Computed values

DFT (LDA) predicts that WC-type molybdenum phosphide (-1% uniaxial strain along [11-20]) has a mean atomic volume of 13.9 Å³/atom. In experiments on unstrained MoP (P-6m2), the volume is 14.35 Å³/atom (diffraction).
DFT-PBEsol predicts that AuAsF4 in Cmmm, orthorhombic (at 8 GPa) has a D_calc of 6.934 g/cm^3, an average nearest-neighbor distance of 1.948 Å and an average Au-site bond length (6 nearest neighbors) of 2.390 Å.
HSE06@PBE gives YInN2 in P-3m1, trigonal (at 6 GPa) a calculated VBM–CBM gap of 1.90 eV.
PBE+D3(BJ) gives ordered WS1.5Se0.5 in P-3m1, trigonal a D_calc of 8.344 g/cm^3, an average nearest-neighbor distance of 2.430 Å, a cell parameter a of 3.184 Å, a c-axis length of 24.61 Å and an average W-site bond length (6 nearest neighbors) of 2.440 Å.
GFN1-xTB (tight binding) predicts that titanium dioxide (TiO2) in Pnma, orthorhombic (remark: doubtful: it relaxed to a cell whose proportions differ from the given one's by over 8%) has a mean atomic volume of 14.8 Å³/atom. Experimentally, TiO2 (P42/mnm) has a volume of 10.41 Å³/atom (diffraction).
PBE+D3(BJ) predicts that BiTe in P-3m1 has a cell parameter a of 4.425 Å, a c-axis length of 23.82 Å, a D_calc of 8.301 g/cm^3, an average nearest-neighbor distance of 3.102 Å, a shortest bond length from Te to its first coordination sphere of 3.074 Å and a first-shell Te bond distance (max.) of 3.251 Å. In the lab, it shows a = 6.47 Å (298 K) and a density of 8.23 g/cm³ (tsumoite, calculated from X-ray cell).
DFT-PBE gives NaLaVO4 in I4mm (+3.6% shear strain between [001] and [100]) an average nearest-neighbor distance of 2.049 Å, a shortest bond length from O to its first coordination sphere of 1.842 Å and a first-shell O bond distance (max.) of 2.336 Å.
revPBE gives NaLiTaNbO6 in R3 (+3% biaxial strain in the (11-20) plane) a mean atomic volume of 12.6 Å³/atom.
MACE-MPA-0 (machine-learned potential) gives CoNiCu in I4mm, tetragonal a bulk modulus of 172 GPa.
DFT-PBEsol predicts that cadmium metagermanate (CdGeO3) in R-3c, rhombohedral (-1% biaxial strain in the (0001) plane) (remark: without LO-TO splitting) has a highest phonon wavenumber at q = 0 (without LO–TO splitting) of 742 cm^-1.
DFT-PBE predicts that FeCoNi2 in P-3m1, trigonal has a DOS near E_F (about ±0.2 eV) of 1.077 states/eV per atom, a mean Fermi velocity ⟨v_F⟩ of 2.828 10⁵ m/s, a spin polarisation near the Fermi level of -68.87 %, a maximum local spin moment of 2.502 μ_B, a direction-averaged Drude plasma frequency of 5.850 eV and an in-plane Drude plasma frequency of 6.255 eV.
HSE06@PBE gives CaMgF4 in Cmc2_1, orthorhombic a calculated VBM–CBM gap of 8.84 eV.
WC gives InGaP2 in P-4m2 (on the lattice of InAlP2) a CBM effective mass of 0.07 m0. When InGaP2 (alloy, F-43m) is measured, the electron mass is 0.092 m_e (film, optically detected cyclotron resonance).
SevenNet-0 (machine-learned potential) gives RuNi3Si4 in R3 a frequency of the lowest Γ-point optical mode (negative values denote imaginary frequencies) of 100.7 cm^-1.
DFT-PBEsol gives MgCoGeO4 in Imma a mean atomic volume of 10.3 Å³/atom.
revTPSS gives vanadium dioxide(R) (at 10 GPa) a DOS near E_F (about ±0.2 eV) of 0.805 states/eV per atom.